NiPt2Fe (P4/mmm) | HSE | calculated bandgap energy: 0.00 eV
monoclinic IrSe4Sn (C2/m) | LDA | calculated bandgap energy: 0.00 eV
Ta4AlSi (I422) | vdW-DF2 | calculated bandgap energy: 0.00 eV
hexagonal strontium disilicide (P63mc) | HISS+SOC | calculated bandgap energy: 0.00 eV [observed: SrSi2 (P4332): band gap 0.04 eV (polycrystal, electrical transport)]
trigonal Al2GaSb3 (P3m1), at 6 GPa | RS-DDH | calculated bandgap energy: 1.34 eV
orthorhombic AlAs4B2In (Pmm2), on the lattice of InAlB2P4 | PBEsol+D3 | calculated bandgap energy: 0.00 eV
hexagonal RhScTi (P-62m) | r2SCAN+SOC | calculated bandgap energy: 0.00 eV
trigonal Co2Ge2Pb (P-3m1) | HSE | calculated bandgap energy: 0.00 eV
tetragonal GeHgRb2Se4 (I-42m), -1.5% biaxial strain in the (100) plane | HSE | calculated bandgap energy: 2.46 eV
tetragonal CsO4Rb2V (I-42m), at 2.5 GPa | r2SCAN+D3(BJ)-ATM | calculated bandgap energy: 4.31 eV
tetragonal tantalum(IV) fluoride (I4/mmm), -2% biaxial strain in the (001) plane | HSE06+D3(BJ) | calculated bandgap energy: 0.00 eV
RbInS2 (I4/mcm), on the lattice of KInS2 | CAM-B3LYP | calculated bandgap energy: 6.06 eV
orthorhombic Ag2AlGaSr (Imm2), on the lattice of SrAg2GaSn | r2SCAN+D3(BJ) | calculated bandgap energy: 0.00 eV
trigonal Al2BP3 (P3m1), -1.5% biaxial strain in the (0001) plane, other dimensions held | HSE | calculated bandgap energy: 1.62 eV
tetragonal FNaRb2Te (P4/mmm) | GGA-PBEsol | calculated bandgap energy: 1.23 eV
InAl3As4 (P-43m), +1.6% uniaxial strain along [001] | LDA | calculated bandgap energy: 1.07 eV